First-principles data

W2TeO9 (Cmmm), uniaxial strain ∥ [001]: -1.2% by PET-OMat-S (machine-learned potential) → volume 15.2 Å³/atom
CoTi (Pm-3m) by AM05 (remark: doubtful) → volume 12.6 Å³/atom
ordered Sc0.5Al0.5N (C2/m) by PBE → volume 10.1 Å³/atom
MgZnTi2O6 (R3) by PET-OMat-S (machine-learned potential) → volume 10.6 Å³/atom
ordered Sn0.25Ge0.5Si0.25O2 (C2/m), uniaxial strain ∥ [001]: -1% by MACE-MPA-0 (machine-learned potential) → volume 9.9 Å³/atom
TiTaSi4 (P21/m) by PET-OMAD-S (machine-learned potential) → volume 14.2 Å³/atom
ordered Sn0.5Ge0.5 (Imm2), uniaxial strain ∥ [010]: +3.6% by PET-OMAD-S (machine-learned potential) → volume 29.0 Å³/atom
Zr2VWMn4 (R-3m) by PET-OMat-S (machine-learned potential) → volume 14.3 Å³/atom
ordered Hf0.25Zr0.5Ti0.25O2 (P2/m), +1% (001) biaxial strain by PBEsol → volume 12.1 Å³/atom
ordered Ta0.5Nb0.5P (R-3m) by PET-OMAD-S (machine-learned potential) → volume 15.9 Å³/atom
SrAgAs (P63/mmc), +1.2% uniaxial strain along [1-100] by MACE-MPA-0 (machine-learned potential) → volume 25.6 Å³/atom; vs experimental value: unstrained SrAgAs (P63/mmc): volume = 24.55 Å³/atom (diffraction)
tetragonal SnP by PET-MAD-S 1.6 (machine-learned potential) → volume 22.4 Å³/atom
ordered Hf0.5Ti0.5IrSi2 (Pm), at p = 1.5 GPa by PBEsol → volume 14.4 Å³/atom
TiTaGeSi3 (C2), -2.4% (100) biaxial strain by PET-OMAD-S (machine-learned potential) → volume 13.9 Å³/atom
WCrO6 (P4mm) by LDA → volume 12.7 Å³/atom
tetragonal Mo5Si3 (I4/mcm), -0.5% biaxial strain in the (001) plane by MACE-MPA-0 (machine-learned potential) → volume 14.2 Å³/atom; vs experimental value: unstrained Mo5Si3 (I4/mcm): volume = 14.17 Å³/atom (diffraction)
Mn4As2P (Cmcm) by PBE → volume 13.6 Å³/atom
LuSbV2O8 (I-4m2) by PBE+U → volume 13.5 Å³/atom
CdZn2As2 (P-42m) by SevenNet-0 (machine-learned potential) → volume 23.3 Å³/atom
TaTi2C3 (P-6m2) by PBE → volume 12.5 Å³/atom
In3Ga2AlN6 (P3m1), uniaxial strain ∥ [0001]: -0.5% by GFN1-xTB (tight binding) → volume 14.9 Å³/atom
Be (P63/mmc), +1.6% (0001) biaxial strain by PBEsol → volume 8.1 Å³/atom; vs experimental value: unstrained Be (P63/mmc): volume = 8.11 Å³/atom (diffraction)
Sc2Ge2O7 (C2/c) by PBE → volume 12.8 Å³/atom
B2 RhAl by r²SCAN → volume 13.2 Å³/atom